compound, symmetry, system, observed, theory, calculated direct band gap [eV]
Zn₂PCl, "P3m1, No. 156", +1% biaxial strain in the (0001) plane, -, HSE06, 0.472
Al₂GaLuO₆, "R3, No. 146", -, -, revPBE, 4.033
GaScO₃, "C2/m, No. 12", -, -, HSEsol, 4.983
SnCs₂Br₃I₃, "Fmm2, No. 42", -, "SnCs2Br3I3 (cubic, Fm-3m): band gap 1.43 eV", HSEsol, 1.324
MoWTe₄, "P-3m1, No. 164", -, -, rVV10, 0.819
cubic barium zirconium oxide, -, -, "smallest direct gap 4.89 eV (cubic perovskite, UV-visible transmittance)", PBE0@PBE, 5.973
ZrHf₃Se₈, "Immm, No. 71", -, -, r2SCAN, 0.366
Ti₂HfBa₃O₉, "Pmm2, No. 25", -0.8% biaxial strain in the (001) plane, -, PBE, 2.604